According to ADP (force field), alpha-Cr has a volume of 11.9 Å³ per atom. Experiment gives it a volume of 11.99 Å³/atom (diffraction).
At the DFT-r2SCAN level, neutral antisite Ta on the W sublattice (Ta$_\text{W}$) in Ta$_3$W (R$\bar{3}$m, #166) (32-atom supercell) shows a density of states within about 0.4 eV of the Fermi level of 1.019 states/eV per atom.
According to DFT-r2SCAN, a (001) film of NiCu3 (about 13 Å thick ({10-10} on the underlying hexagonal axes), with In for the outermost Cu) has a density of states within about 0.2 eV of the Fermi level of 0.462 states/eV per atom.
According to vdW-DF-cx, an atomically thin sheet of Hf$_3$TiS$_3$Se$_5$ has an electron affinity of 5.48 eV.